DFT results

Formula; Symmetry; measured; Theory; Remark; Formation energy per atom [eV/atom]
orthorhombic Ta3PtN; No. 47; -; optB86b-vdW; doubtful: it includes the strain energy of another functional's geometry; -0.70
hexagonal ZrAuIn; No. 186; -; HSE06; -; -0.52
cubic LiBeZrAu; No. 216; -; r²SCAN; -; -0.31
cubic Hf3TaN; No. 221; -; SOGGA; -; -0.78
orthorhombic Mg2C3; No. 58; formation enthalpy = 79.5 kJ/mol (quoted from the NIST-JANAF tables); rMS-RPBEl; -; 0.12
tetragonal LiKSO4; No. 82; -; SCAN; -; -2.11
In2Ga3P3Se3; Pmm2; -; LDA; -; -0.42
rhombohedral Ca2AsPS6; No. 146; -; r²SCAN+D3(BJ); -; -1.16
tetragonal InSc2Zr; No. 123; -; HSE06; doubtful: it includes the strain energy of another functional's geometry; -0.30
KGeSb; R3m; -; PET-OMat-S (machine-learned potential); -; -0.27
Ba5Sb2OTe; P4/mmm; -; HSE06; -; -1.73
trigonal Rh3PtGa2; No. 164; -; PBEsol; -; -0.46
triclinic ordered Zn0.5Cd0.5S0.25Se0.5Te0.25; No. 1; -; PBEsol; -; -0.57
tetragonal Rh2LiSi2; No. 127; -; PBEsol; -; -0.81
LiMgRhH6; F-43m; -; r²SCAN; -; -0.41
rhombohedral ordered Ga0.25Al0.75As0.75Sb0.25; No. 160; -; PBEsol; -; -0.31